We ran r2SCAN on Ba₃O₉WY₂ in Immm, #71 and found that its V/N is 16 Å^3/atom.

We ran HSE06 on BiLa₃S₆ in R3̄, #148 and found that its calculated direct band gap is 3.21 eV and its calculated band gap in the presence of spin-orbit coupling is 2.33 eV.

When Gd3In5O12 in Ia-3d is calculated with BEEF-vdW, the E_f is -2.2 eV/atom.

We ran r2SCAN on a neutral sulfur monovacancy in RbS₂Sc in P6₃/mmc, #194 and found that its vacancy-induced Δμ_tot is 0.85 μB.

When GaGeHo(112̄1) surface in P6₃/mmc, #194 is calculated with r2SCAN (remark: perhaps lowered by a distortion), the specific surface energy is 0.8 J m⁻².

When Ga3SiCN3 in Pm is calculated with HSE06, the calculated direct band gap is 3.82 eV.

We ran r2SCAN on Ag₈InZn₄ in P4̄3m, #215 and found that its mass density is 9.38 g/cm^3, its energy relative to the most stable decomposition products is 43 meV atom⁻¹, its cohesive energy is 2.41 eV/atom and its Fermi-level density of states is 0.30 per eV per atom.

We ran r2SCAN on Au₁₁Cu₅₄ in P6̄, #174 and found that its mass density is 11.35 g/cm^3, its energy relative to the most stable decomposition products is 59 meV atom⁻¹, its cohesive energy is 3.78 eV/atom and its Fermi-level density of states is 0.30 per eV per atom.

We ran r2SCAN on Ir3Al4 in R-3m and found that its mass density is 10.97 g/cm^3, its energy relative to the most stable decomposition products is 49 meV atom⁻¹, its cohesive energy is 6.03 eV/atom and its Fermi-level density of states is 0.44 per eV per atom.

When Sc2C in P-3m1 is calculated with r2SCAN+D4, the V/N is 18 Å^3/atom.

We ran r2SCAN+rVV10 on In₇Te₁₀(022̄1) surface in R32, #155 and found that its specific surface energy is 0.4 J m⁻².

When Hf2CAs in P63/mmc is calculated with r2SCAN, the E_f is -1.1 eV/atom.

We ran r2SCAN on AlAsGa₂Se₃(101) surface in P1, #1 and found that its specific surface energy is 0.5 J m⁻².

We ran r2SCAN on GeRu₂ in Pnma, #62 and found that its formation energy of the most stable exchange antisite pair is 1.14 eV.

When CaNiO₉P₂V in Pnma, #62 is calculated with r2SCAN+U, the net magnetic moment μ is 0.0 μ_B/atom.

When Ag₇Al₈AuO₁₆ in P6̄m2, #187 is calculated with HSE06, the V/N is 11 Å^3/atom.

When As₂SrZn₂ in P3̄m1, #164 is calculated with DD-r2SCANH with spin-orbit coupling, the calculated band gap is 1.1 eV.

We ran the study of adsorption in HSE06 (starting from r2SCAN's structures) on the (12-1) surface of Li4Bi2O5 in P-1 and found that its E_ads(H) from HSE06 is 0.50 eV.

When B₄VY(110) surface in Pbam, #55 is calculated with r2SCAN, the work function Φ is 3.6 eV.

When Al₇Ti₃(301̄) surface in C2/m, #12 is calculated with r2SCAN, the work function Φ is 4.3 eV.

We ran r2SCAN+rVV10 on RuNbO4 in Cmmm and found that its mass density is 6.40 g/cm^3, its energy relative to the most stable decomposition products is 99 meV atom⁻¹, its cohesive energy is 6.22 eV/atom and its Fermi-level density of states is 0.27 per eV per atom.

When Al₅Ca₂Rh₃(101) surface in Ibam, #72 is calculated with r2SCAN, the work function Φ is 3.8 eV.

We ran r2SCAN on Ta₃W₅ in Im3̄m, #229 and found that its V/N is 17 Å^3/atom.

We ran r2SCAN+rVV10 on ilmenite-type ZnSnO3 in R-3 and found that its net magnetic moment μ is 0.0 μ_B/atom.

When olivine FeLiO₄P is calculated with r2SCAN+rVV10, the net magnetic moment μ is 0.0 μ_B/atom. As measured, it has a saturation moment per atom of 0.6286 μB (orthorhombic olivine, single crystal, in a saturating field, 5 K, pulsed-field magnetization).

We ran r2SCAN+rVV10 on PbPo₂(103) surface in I4/mcm, #140 and found that its specific surface energy is 0.4 J m⁻².

We ran r2SCAN+rVV10 on Y5Co2B6 in R-3m and found that its calculated band gap is 0.0 eV.

We ran r2SCAN on AuGeLa in P6₃mc, #186 and found that its modulus of rigidity is 43 GPa and its Young's modulus is 110 GPa.

We ran r2SCAN on Ni₆SbY₁₂ in Im3̄, #204 and found that its modulus of rigidity is 28 GPa and its Young's modulus is 72 GPa.

When Sc4ZrN5 in I4/m is calculated with r2SCAN, the bulk modulus K is 225 GPa.

When alpha-AgMgSb is calculated with r2SCAN+rVV10, the mass density is 6.36 g/cm^3, the energy relative to the most stable decomposition products is 18 meV atom⁻¹ and the cohesive energy is 2.85 eV/atom.

When Hf9W4Fe in P63/mmc is calculated with r2SCAN, the modulus of rigidity is 55 GPa and the Young's modulus is 147 GPa.